Calculated properties

crystal; symmetry; system; functional; remark; result; observed
strontium lanthanum gold phosphide (SrLaAu2P2); No. 164; -; SOGGA; -; formation energy -0.98 eV/atom; -
lanthanum platinum silicide (LaPt2Si2); No. 139; -; r²SCAN+rVV10; -; DOS within ~0.2 eV of EF 0.542 states/eV per atom; -
MgHg4Se2Te3; I-4m2; -; hybrid DFT (HSE06); -; electron effective mass m* 0.04 m_e; -
Ti2Nb intermetallic; No. 139; -; hybrid DFT (HSE06); -; "DOS within ~0.2 eV of EF 1.238 states/eV per atom; mean carrier speed at the Fermi energy 3.575 10⁵ m/s"; -
sodium ruthenium bromide (Na2RuBr6); No. 148; -; DFT (PBEsol); doubtful: it includes the strain energy of another functional's geometry; formation energy -0.95 eV/atom; -
NiAl4 intermetallic; No. 166; on the lattice of AgAl4; hybrid DFT (HSE06); -; DOS within ~0.2 eV of EF 0.319 states/eV per atom; -
Zr5TiSn2; I4/mmm; -; DFT (LDA); -; DOS within ~0.2 eV of EF 1.180 states/eV per atom; -
zinc-blende InP; No. 216; -; DFT (r2SCAN); -; atomic volume 25.7 Å³/atom; volume = 25.03 Å³/atom (diffraction)
TiIr2In intermetallic; No. 123; -; DFT (r2SCAN); -; "volumetric mass density 14.39 g/cm3; ⟨dNN⟩ 2.759 Å; a 4.200 Å; cell parameter along the c axis 3.578 Å; average of the 12 shortest interatomic distances from the Ti site 2.829 Å"; -
magnesium gold boride (MgAu3B); No. 38; -; hybrid DFT (HSE06); -; formation energy 0.13 eV/atom; -
magnesium zinc nitride (Mg2ZnN2); No. 139; at 8 GPa; DFT (r2SCAN); -; "a 3.050 Å; cell parameter along the c axis 12.00 Å; volumetric mass density 4.224 g/cm3; ⟨dNN⟩ 1.938 Å; shortest Zn nearest-neighbour distance 1.815 Å; distance from zinc to the furthest atom in its first coordination sphere 1.815 Å"; -
Cs2Cd2SSe2; C2/m; -; DFT (PBEsol); -; electron effective mass m* 0.22 m_e; -
V2Ni intermetallic; No. 12; -; DFT (PBEsol); -; calculated Eg 0.00 eV; -
Ga2S2Se; No. 44; -; DFT (PBEsol); -; atomic volume 22.1 Å³/atom; -
gadolinium tin nitride (GdSnN); No. 129; at 2 GPa; DFT (PBEsol); -; "a 4.015 Å; cell parameter along the c axis 7.595 Å; volumetric mass density 7.865 g/cm3; ⟨dNN⟩ 2.524 Å; shortest Sn nearest-neighbour distance 3.117 Å; distance from tin to the furthest atom in its first coordination sphere 3.117 Å"; -
beryllium zinc sulfide (BeZn2S3); No. 44; -; TM; doubtful: the cell isn't fully relaxed; calculated Eg 3.05 eV; -